First-principles data

With N12, we obtain for γ-tellurium dioxide a mean atomic volume of 15.8 Å³ per atom. In experiments on it, the volume is 15.23 Å³/atom (diffraction).